DFT results

## CdNaCsO2 [C2/m]
HSE06 results
unit-cell edge length a: 12.56 Å
unit-cell parameter b: 3.844 Å
unit cell dimension c: 9.306 Å
crystallographic density D_x: 5.215 g/cm3
average nearest-neighbor distance: 2.401 Å
lattice angle β of the conventional cell: 121.7 deg

## Cu2CaSiS4 [I-42m]
r²SCAN results
unit-cell edge length a: 5.876 Å
unit cell dimension c: 9.073 Å
crystallographic density D_x: 3.429 g/cm3
average nearest-neighbor distance: 2.257 Å

## B19 PtV, uniaxial strain ε = +1.5% along [001]
r²SCAN results
unit-cell edge length a: 4.353 Å
unit-cell parameter b: 2.676 Å
unit cell dimension c: 4.849 Å
crystallographic density D_x: 14.47 g/cm3
average nearest-neighbor distance: 2.658 Å
d_min(Pt–first shell): 2.658 Å
measured: PtV (Pmma): a = 4.42 Å (on the paper's own axes)

## InHfY2N [P4/mmm]
r²SCAN results
unit-cell edge length a: 4.845 Å
unit cell dimension c: 4.409 Å
crystallographic density D_x: 7.784 g/cm3
average nearest-neighbor distance: 2.506 Å

## MgHf3N4 [Pm-3m]
r²SCAN results
unit-cell edge length a: 4.472 Å
crystallographic density D_x: 11.43 g/cm3
average nearest-neighbor distance: 2.236 Å

## Al2GaP3 [P3m1], uniaxial strain ε = +1% along [0001]
PBEsol results
unit-cell edge length a: 3.854 Å
unit cell dimension c: 9.550 Å
crystallographic density D_x: 2.929 g/cm3
average nearest-neighbor distance: 2.366 Å
d_min(Ga–first shell): 2.365 Å
distance from gallium to the furthest atom in its first coordination sphere: 2.371 Å

## Sn2PbGeSe2Te2 [Pm], +0.8% biaxial strain in the (001) plane
r2SCAN+rVV10 results
unit-cell edge length a: 4.711 Å
unit-cell parameter b: 4.281 Å
unit cell dimension c: 11.75 Å
crystallographic density D_x: 6.519 g/cm3
average nearest-neighbor distance: 2.761 Å
d_min(Te–first shell): 2.717 Å

## Sn2AuSb [R-3m]
r²SCAN results
unit-cell edge length a: 4.198 Å
unit cell dimension c: 20.27 Å
crystallographic density D_x: 8.953 g/cm3
average nearest-neighbor distance: 2.909 Å
d_min(Au–first shell): 2.861 Å
distance from gold to the furthest atom in its first coordination sphere: 2.861 Å

## Al2GaAs2Sb [I-4m2]
r²SCAN results
unit-cell edge length a: 4.134 Å
unit cell dimension c: 17.54 Å
crystallographic density D_x: 4.382 g/cm3
average nearest-neighbor distance: 2.508 Å
d_min(As–first shell): 2.483 Å
distance from arsenic to the furthest atom in its first coordination sphere: 2.490 Å

## B2NP [P-4m2], (110)-plane biaxial strain: -1.2%
r²SCAN results
unit-cell edge length a: 2.894 Å
unit cell dimension c: 8.066 Å
crystallographic density D_x: 3.275 g/cm3
average nearest-neighbor distance: 1.740 Å
d_min(B–first shell): 1.665 Å
distance from boron to the furthest atom in its first coordination sphere: 1.877 Å

## Ta2GaC MAX phase [P63/mmc]
r²SCAN results
unit-cell edge length a: 3.107 Å
unit cell dimension c: 13.55 Å
crystallographic density D_x: 13.01 g/cm3
average nearest-neighbor distance: 2.333 Å
d_min(Ta–first shell): 2.177 Å
distance from tantalum to the furthest atom in its first coordination sphere: 2.177 Å
measured: a = 3.1, c = 13.57 Å (MAX phase), density 13.01 g/cm³ (X-ray diffraction)

## AlGaB2N4 [R3m], at 3 GPa
r²SCAN results
unit-cell edge length a: 2.855 Å
unit cell dimension c: 28.22 Å
crystallographic density D_x: 4.360 g/cm3
average nearest-neighbor distance: 1.658 Å
d_min(N–first shell): 1.509 Å
distance from nitrogen to the furthest atom in its first coordination sphere: 1.926 Å

## B3P2Sb [P3m1], (0001)-plane biaxial strain: -0.75%
r²SCAN results
unit-cell edge length a: 3.357 Å
unit cell dimension c: 8.334 Å
crystallographic density D_x: 4.412 g/cm3
average nearest-neighbor distance: 1.989 Å
d_min(Sb–first shell): 2.142 Å
distance from antimony to the furthest atom in its first coordination sphere: 2.296 Å

## Mg2CaBN3 [P63/mmc], -0.5% biaxial strain in the (0001) plane
r²SCAN results
unit-cell edge length a: 3.822 Å
unit cell dimension c: 15.72 Å
crystallographic density D_x: 2.363 g/cm3
average nearest-neighbor distance: 1.759 Å
d_min(Mg–first shell): 2.024 Å
distance from magnesium to the furthest atom in its first coordination sphere: 2.277 Å

## CdRbF2Cl [P4mm]
r²SCAN results
unit-cell edge length a: 4.269 Å
unit cell dimension c: 6.225 Å
crystallographic density D_x: 3.972 g/cm3
average nearest-neighbor distance: 2.393 Å
mean nearest-neighbour distance of Cl: 2.485 Å

## TaP [I41md], -0.8% uniaxial strain along [110]
r²SCAN results
unit-cell edge length a: 3.309 Å
unit cell dimension c: 11.45 Å
crystallographic density D_x: 11.23 g/cm3
average nearest-neighbor distance: 2.520 Å
d_min(Ta–first shell): 2.520 Å
distance from tantalum to the furthest atom in its first coordination sphere: 2.537 Å
measured: unstrained TaP (I41md): density 11.143 g/cm³ (X-ray); unstrained TaP (body-centered tetragonal, I41md): a = 3.318, c = 11.347 Å

## GaPt2Sr2 [C2/m]
r²SCAN results
unit-cell edge length a: 7.205 Å
unit-cell parameter b: 9.538 Å
unit cell dimension c: 4.299 Å
crystallographic density D_x: 8.897 g/cm3
average nearest-neighbor distance: 2.821 Å
mean Sr–neighbor distance (15 nearest neighbors): 3.474 Å

## GeAsSe [Pnna]
r2SCAN+D3(BJ) results
unit-cell edge length a: 5.082 Å
unit-cell parameter b: 10.18 Å
unit cell dimension c: 11.91 Å
crystallographic density D_x: 4.883 g/cm3
average nearest-neighbor distance: 2.391 Å
d_min(Se–first shell): 2.355 Å
measured: a = 5.062, b = 10.117, c = 11.687 Å (diffraction, on the paper's own axes), density 5.03 g/cm³ (X-ray density, X-ray diffraction)

## GaIn3P2Sb2 [R3m], (0001)-plane biaxial strain: +3.6%
r²SCAN results
unit-cell edge length a: 4.482 Å
unit cell dimension c: 41.77 Å
crystallographic density D_x: 4.933 g/cm3
average nearest-neighbor distance: 2.607 Å
d_min(In–first shell): 2.568 Å
distance from indium to the furthest atom in its first coordination sphere: 2.833 Å

## SrRu2GeAs [I4mm]
r²SCAN results
unit-cell edge length a: 4.254 Å
unit cell dimension c: 10.62 Å
crystallographic density D_x: 7.555 g/cm3
average nearest-neighbor distance: 2.608 Å
mean As–neighbor distance (4 nearest neighbors): 2.419 Å

## CaSr5O6 [C2/m]
r²SCAN results
unit-cell edge length a: 6.251 Å
unit-cell parameter b: 10.83 Å
unit cell dimension c: 6.246 Å
crystallographic density D_x: 4.785 g/cm3
average nearest-neighbor distance: 2.510 Å
lattice angle β of the conventional cell: 109.5 deg

## CuY2La [P4/mmm]
r²SCAN results
unit-cell edge length a: 3.497 Å
unit cell dimension c: 9.209 Å
crystallographic density D_x: 5.606 g/cm3
average nearest-neighbor distance: 3.116 Å

## ZnHgSeTe [R3m]
PBEsol results
unit-cell edge length a: 4.285 Å
unit cell dimension c: 21.32 Å
crystallographic density D_x: 6.943 g/cm3
average nearest-neighbor distance: 2.590 Å

## ZrSi2CGe2 [Imm2], (100)-plane biaxial strain: +1.5%
r²SCAN results
unit-cell edge length a: 3.160 Å
unit-cell parameter b: 3.941 Å
unit cell dimension c: 18.40 Å
crystallographic density D_x: 4.414 g/cm3
average nearest-neighbor distance: 2.199 Å
d_min(Ge–first shell): 2.408 Å

## Ni2PdFeB2 [Fmm2]
r²SCAN results
remark: not the ground state
unit-cell edge length a: 4.382 Å
unit-cell parameter b: 7.372 Å
unit cell dimension c: 7.153 Å
crystallographic density D_x: 8.660 g/cm3
average nearest-neighbor distance: 2.171 Å
mean Pd–neighbor distance (15 nearest neighbors): 2.554 Å

## SnHgAgCuSe2Te2 [C2], (010)-plane biaxial strain: -0.8%
r²SCAN results
unit-cell edge length a: 8.676 Å
unit-cell parameter b: 12.19 Å
unit cell dimension c: 6.141 Å
crystallographic density D_x: 6.466 g/cm3
average nearest-neighbor distance: 2.546 Å
d_min(Sn–first shell): 2.604 Å

## Nb2CrCN2 [Immm], (010)-plane biaxial strain: +3%
r²SCAN results
unit-cell edge length a: 3.179 Å
unit-cell parameter b: 4.273 Å
unit cell dimension c: 9.607 Å
crystallographic density D_x: 7.070 g/cm3
average nearest-neighbor distance: 2.137 Å
d_min(Nb–first shell): 2.137 Å

## InSnRbF6 [P1]
PBEsol results
remark: doubtful
unit-cell edge length a: 5.203 Å

## SnNiNb [F-43m]
r²SCAN results
unit-cell edge length a: 5.974 Å
crystallographic density D_x: 8.423 g/cm3
average nearest-neighbor distance: 2.587 Å
d_min(Sn–first shell): 2.587 Å
distance from tin to the furthest atom in its first coordination sphere: 2.587 Å

## orthorhombic BaSi2 [Pnma]
r²SCAN results
unit-cell edge length a: 9.049 Å
unit-cell parameter b: 6.752 Å
unit cell dimension c: 11.60 Å
crystallographic density D_x: 3.627 g/cm3
average nearest-neighbor distance: 2.732 Å
d_min(Si–first shell): 2.386 Å
measured: a = 8.92, b = 6.75, c = 11.57 Å (diffraction, on the paper's own axes), density 3.54 g/cm³ (orthorhombic BaSi2 type)

## Pb5Sn2S5Se2 [R3m]
HSE06 results
unit-cell edge length a: 4.230 Å
unit cell dimension c: 72.56 Å
crystallographic density D_x: 7.053 g/cm3
average nearest-neighbor distance: 2.970 Å

## OsOI2 [Immm]
r2SCAN+D3(BJ) results
unit-cell edge length a: 3.744 Å
unit-cell parameter b: 4.031 Å
unit cell dimension c: 13.09 Å
crystallographic density D_x: 7.732 g/cm3
average nearest-neighbor distance: 2.296 Å